YMgTl (F-43m) was studied in r²SCAN, where its ρ_calc equals 6.14 g/cm^3, its decomposition energy (negative if stable) equals 137 meV atom⁻¹ and its cohesive energy E_c equals 2.95 eV/atom.
ThCr2Si2-type LaCo₂P₂ was studied in r²SCAN, where its energy difference ΔE = E(AFM) − E(FM) with both states in the same structure equals 0.2 meV per magnetic atom, its change in E_AFM − E_FM per 1% volume expansion equals -0.12 meV per magnetic atom, its FM/AFM ratio of local magnetic moment magnitudes equals 0.97 and its relative volume excess of the ferromagnetic state over the antiparallel spin state equals -0.04 %.
In the lab, BaFeF5 (P21/c) shows a volume of 15.30 Å³/atom (diffraction). Within r²SCAN, BaFeF₅ (P2₁) is found to have a cell volume per atom of 14.1 A^3/atom.
Within r²SCAN, Hg₂ZnWO₆ (R-3) is found to have a cell volume per atom of 12.0 A^3/atom.
PbMnF6 (R-3) was studied in r2SCAN+U, where its ρ_calc equals 5.08 g/cm^3 and its decomposition energy (negative if stable) equals 154 meV atom⁻¹.
Within r2SCAN+rVV10, BiCdS₂Cl (Pnma) is found to have a formation enthalpy of -0.84 eV/atom.
Experiment gives As2Te3 (monoclinic, C2/m) a band gap of 1.0 eV (0 K). Within HSE06, As₂Te₃ (P-3m1) is found to have a calculated minimum direct band gap of 0.62 eV.
C₄S₆ (P2₁/c) was studied in HSE06, where its calculated minimum direct band gap equals 2.39 eV.
Within r²SCAN, FeGaAs₂ (I-42d) is found to have a maximum atomic magnetic moment μ_max of 3.31 Bohr magnetons, a magnetisation μ_0M of 0.00 T and an energetic preference for ferromagnetism over the lowest-lying alternative ordering of -379.7 meV per magnetic atom.
In experiments on CoO (Fm-3m), the volume is 9.68 Å³/atom (diffraction). Within r2SCAN+U+rVV10, CoO (P4/nmm) is found to have a cell volume per atom of 11.1 A^3/atom.
Within r2SCAN+rVV10, Li₂PbCl₆ (P-31c) is found to have a cell volume per atom of 22.4 A^3/atom.
Co7O10 (C2/m) was studied in r2SCAN+rVV10, where its formation enthalpy equals -1.25 eV/atom.
MoF₃ (Pm-3m) was studied in HSE06, where its formation enthalpy equals -2.55 eV/atom.
Within r²SCAN, Cr₂VSe₄ (C2/m) is found to have a ρ_calc of 5.70 g/cm^3, a decomposition energy (negative if stable) of -21 meV atom⁻¹ and a cohesive energy E_c of 4.03 eV/atom.
LaCoB (P4/nmm) was studied in r2SCAN+rVV10, where its ρ_calc equals 6.51 g/cm^3, its decomposition energy (negative if stable) equals -2 meV atom⁻¹, its cohesive energy E_c equals 5.54 eV/atom and its DOS at the Fermi level equals 0.51 per eV per atom.
Within r²SCAN, Y₂InAs (Pmmn) is found to have a calculated E_gap of 0.00 eV.
SrSnN₂ (I-42d) was studied in AFQMC on cohesion (against r2SCAN), where its change in cohesive energy on going from DFT to auxiliary-field QMC equals 0.04 eV/atom.
TbAuSn (P6₃mc) was studied in r²SCAN (remark: 4f moments left out), where its magnetic moment per atom equals 0.00 μB per atom.
SrLuCuS₃ (Cmcm) was studied in r²SCAN, where its ε_elec from r2SCAN equals 6.12.
SrPdSi₃ (I4mm) was studied in r²SCAN, where its cell volume per atom equals 18.6 A^3/atom.
Within the learned potential PET-MAD, at its own relaxed structure and not DFT's, KCuClF₂ (I4/mcm) is found to have a V_0 (MLIP-relaxed structure) of 16.95 A^3/atom, a ML-potential energy of formation for structures optimised with the same potential of -1.940 eV/atom and a MLIP energy above competing phases (MLIP-relaxed structures) of 72 meV atom⁻¹.
Within PBEsol, Sc₃Pt₂ (R-3) (compare: structure) is found to have a PBEsol band gap of 0.00 eV.
Within PBEsol, TiFeB (Pnma) is found to have a cell volume per atom of 10.2 A^3/atom.
CsAlF₄ (I4₁/a) was studied in HSE06, where its calculated minimum direct band gap equals 9.33 eV.
Within r²SCAN, Pb2CdTeO6 (C2/c) is found to have a magnetic moment per atom of 0.00 μB per atom.
In the lab, CuWO4 (P-1) shows a band gap of 2.3 eV. triclinic CuWO₄ was studied in r2SCANh, where its E_g (r2SCANh) equals 2.73 eV and its E_g,dir − E_g (r2SCANh) equals 0.06 eV.
Na3BS3 (R-3c) was studied in PBE, where its bulk modulus K equals 22 GPa.
Ba₂RuCl₆ (Fm-3m) was studied in PBE, where its magnetic moment per atom equals 0.00 μB per atom.
LaGdC₄ (Cmmm) was studied in r²SCAN, where its maximum atomic magnetic moment μ_max equals 6.96 Bohr magnetons, its magnetisation μ_0M equals 0.00 T, its unsigned degree of spin polarisation at E_F equals 0.0 % and its energetic preference for ferromagnetism over the lowest-lying alternative ordering equals -12 meV per magnetic atom.
Ca₂CrSnO₆ (P2₁/c) was studied in PBE, where its magnetic moment per atom equals 0.20 μB per atom.
LiAuSe (Fddd) was studied in r2SCAN+rVV10, where its formation enthalpy equals -0.70 eV/atom.
Li₂CrH₄ (Pbam) was studied in r²SCAN, where its formation enthalpy equals -0.27 eV/atom.